* Cr8O21 (P1): r2SCAN, with HSE06's ε∞ ε$_s$ 6.7
* zircon-type HfSiO$_4$: DFT (r2SCAN) ε$_s$ 11.6 [experiment: static permittivity = 9.71 (powder, LCR meter at 1 MHz)]
* orthorhombic Pr$_3$O$_4$Br (No. 63): DFT (r2SCAN) ε$_s$ 13.8
* cubic Ba$_2$ZnTeO$_6$ (No. 225): r2SCANh ε$_s$ 17.6
* triclinic Ca$_5$Ge$_3$O$_{11}$ (No. 2): r2SCANh ε$_s$ 10.6
* Lu3TaO7 (C2221): r2SCANh ε$_s$ 21.2
* SmInS3 (Pnma): r2SCAN+rVV10 ε$_s$ 24.2
* trigonal Ba$_3$Fe$_3$SbSi$_2$O$_{14}$ (No. 150): r2SCAN+U, with HSE06's ε∞ ε$_s$ 12.0
* chalcopyrite ZnSnAs2 (I-42d): DFT (r2SCAN) ε$_s$ 16.1 [experiment: static permittivity = 15.6 (300 K)]
* monoclinic Cu$_2$ZnSiTeSe$_3$ (No. 8): r2SCANh ε$_s$ 10.2
* monoclinic Cu$_2$MgSiTeSe$_3$ (No. 8): DFT (r2SCAN) ε$_s$ 9.8
* tetragonal AgCuZnSiTe$_4$ (No. 82): r2SCAN+rVV10 ε$_s$ 12.7